We ran HSE06 on Sc$_{4}$TiO$_{8}$ (space group C2/m) (+1.5% biaxial strain in the (010) plane) and found that its calculated minimum vertical band gap is 4.639 eV, its strain energy is 4.639 meV/atom and its mean in-plane stress σ$_{∥}$ (positive = tensile) is 3.990 GPa.

When ordered Ga$_{0.75}$Al$_{0.25}$P$_{0.25}$As$_{0.75}$ (space group R3m) (at 2 GPa) is calculated with B3PW91, the calculated minimum vertical band gap is 2.311 eV.

When ordered PbS$_{0.4}$Se$_{0.6}$ (space group I4/mmm) (+3% biaxial strain in the (001) plane) is calculated with evGW0@r²SCAN, the calculated minimum vertical band gap is 0.800 eV.

When Ga$_{5}$Al$_{2}$As$_{4}$Sb$_{3}$ (space group R3m) (-1.5% biaxial strain in the (10-10) plane) is calculated with HSE06, the calculated minimum vertical band gap is 0.269 eV, the strain energy is 5.151 meV/atom and the mean in-plane stress σ$_{∥}$ (positive = tensile) is -2.172 GPa.

We ran HSE06 on Rb2CdF2Br2 (space group I4/mmm) (on the lattice of Rb2CdF2Cl2) and found that its calculated minimum vertical band gap is 4.734 eV.

When AgCNS (space group R3m) is calculated with HSE06, the calculated minimum vertical band gap is 3.802 eV.

We ran PBEsol on TeSe$_{3}$O$_{12}$ (space group P2) and found that its calculated minimum vertical band gap is 1.025 eV.

When Sc2InGaN4 (space group P3m1) (+1.6% uniaxial strain along [0001], other dimensions held) is calculated with mTASK, the calculated minimum vertical band gap is 2.248 eV.

When ilmenite-type magnesium metasilicate (+6.75% shear strain between [11-20] and [0001]) is calculated with DD-RSH-CAM, the calculated minimum vertical band gap is 10.43 eV. Measurements on unstrained MgSiO3 (enstatite, Pbca) find a band gap of 8.8 eV (300 K, normal-incidence specular reflectance).

We ran r²SCAN0 on SrMg$_{2}$N$_{2}$ (space group P-3m1) and found that its calculated minimum vertical band gap is 4.074 eV.

We ran HSE06 on YScAl2N4 (space group R3m) (-1.6% biaxial strain in the (10-10) plane) and found that its calculated minimum vertical band gap is 2.254 eV.

We ran HSE06 on magnesium nitride (Mg$_{3}$N$_{2}$) (space group R-3c) (+1% uniaxial strain along [0001], other dimensions held) and found that its calculated minimum vertical band gap is 2.274 eV. In the lab, unstrained Mg3N2 (Ia-3) shows a band gap of 2.8 eV.

When SiGe$_{5}$ (space group Imm2) is calculated with HSEsol, the calculated minimum vertical band gap is 1.434 eV.

When CdIn$_{4}$P$_{4}$Se (space group R3m) (+1.2% shear strain between [1-100] and [11-20]) is calculated with GW (G₀W₀@r²SCAN), the calculated minimum vertical band gap is 1.188 eV.

When Hf$_{3}$PtSe$_{8}$ (space group P-3m1) is calculated with rVV10, the calculated minimum vertical band gap is 0.966 eV.

When orthorhombic Sb2Se3 (space group Pnma) (-1% biaxial strain in the (010) plane) is calculated with GW (G₀W₀@HSE06), the calculated minimum vertical band gap is 1.446 eV. In experiments on unstrained Sb2Se3 (Pnma), the smallest direct gap is 1.22 eV.

When TiSnPtS$_{6}$ (space group P3m1) (+3.6% shear strain between [1-100] and [11-20]) is calculated with HSE06+D3(BJ), the calculated minimum vertical band gap is 0.864 eV, the strain energy is 5.095 meV/atom and the shearing stress (τ) is 2.358 GPa.

We ran PBEsol on YLiSe$_{2}$ (space group P-3m1) and found that its calculated minimum vertical band gap is 2.020 eV.

When Na$_{2}$MgTiSe$_{4}$ (space group I-4) (at 1 GPa) is calculated with HSE06, the calculated minimum vertical band gap is 3.150 eV.

We ran HSE06 on double perovskite cesium silver antimony bromide (space group Fm-3m) and found that its calculated minimum vertical band gap is 2.692 eV.

When Hf2ZrTiO8 (space group Cmm2) (+2.4% biaxial strain in the (001) plane, other dimensions held) is calculated with HSEsol, the calculated minimum vertical band gap is 4.243 eV, the strain energy is 19.90 meV/atom and the mean in-plane stress σ$_{∥}$ (positive = tensile) is 10.55 GPa.

When TaPtGa (space group F-43m) is calculated with DD-RSH-CAM, the calculated minimum vertical band gap is 1.161 eV.

We ran r2SCAN on Rb2PtP2 (space group Cmcm) and found that its calculated minimum vertical band gap is 1.102 eV.

When Sr2SnO4 (space group Cmce) (at 10 GPa) is calculated with HSE06, the calculated minimum vertical band gap is 5.482 eV. In experiments on Sr2SnO4 (Cmce) at ambient pressure, the optical gap is 4.6 eV (roughly, at an unstated temperature, by optical absorption).